| formula | symmetry | method | result | experiment |
|---|---|---|---|---|
| triclinic C$_8$H$_8$NO$_9$Pr | P-1 | r2SCAN+rVV10 | elastic modulus c$_{11}$ 46.1 GPa; elastic modulus c$_{12}$ 30.8 GPa; elastic modulus c$_{13}$ 19.9 GPa; elastic modulus c$_{22}$ 65.6 GPa; elastic modulus c$_{23}$ 17.0 GPa; elastic modulus c$_{33}$ 62.6 GPa | - |
| monoclinic Tl$_3$Nd$_2$DySe$_6$ | C2/m | r2SCAN+rVV10 shifted to the HSE06 gap | static refractive index n(0) 2.74; ε$_{inf}$ 7.53; n(589 nm) 3.02; long-wavelength Δn 0.055; birefringence at 589 nm 0.071; direct optical absorption onset E$_{onset}$ at 1 μm⁻¹ 2.65 eV | - |
| monoclinic KNaAgF$_6$ | C2 | r²SCAN | average atomic basin volume of potassium from Bader analysis 20.7 Å3; average atomic basin volume of sodium from Bader analysis 8.2 Å3; average atomic basin volume of silver from Bader analysis 11.1 Å3; average atomic basin volume of fluorine from Bader analysis 17.5 Å3 | - |
| monoclinic C$_9$H$_{16}$N$_2$O$_4$S | P2$_1$ | HSE | calculated direct band gap 6.33 eV; calculated band gap including spin-orbit coupling 6.27 eV | - |
| rhombohedral GaTe | R-3m | r2SCAN + spin-orbit coupling | SOC-corrected r2SCAN band gap 0.35 eV | GaTe (monoclinic layered, C2/m): band gap = 1.66 eV (photoluminescence) |
| tetragonal Rh$_3$IrZn$_4$ | P4/mmm | r²SCAN | elastic modulus c$_{11}$ 279 GPa; elastic modulus c$_{12}$ 165 GPa; elastic modulus c$_{13}$ 168 GPa; elastic modulus c$_{33}$ 277 GPa; elastic modulus c$_{44}$ 117 GPa; elastic modulus c$_{66}$ 119 GPa | - |
| trigonal SrHf(AsO$_4$)$_2$ | P-3 | HSE | calculated energy band gap 5.83 eV | - |
| tetragonal FePd$_2$ | I4/mmm | r²SCAN | optical dielectric constant (real part, 633 nm) -11; imaginary part of the dielectric function at 633 nm 23 | - |